With WC, we obtain for Ba2LaRuO6 (R-3) (+2% strain along [11-20], no Poisson relaxation) (remark: not the ground state) a maximum local spin moment of 1.865 μB. As measured, unstrained Ba2LaRuO6 (P-1) has an ordered moment of 1.96 μB (powder, for Ru, neutron diffraction).
With HLE16, we obtain for Mn3ZnS2Te2 (Pm) ([001]–[010] shear strain: +2.4%) a maximum local spin moment of 4.574 μB.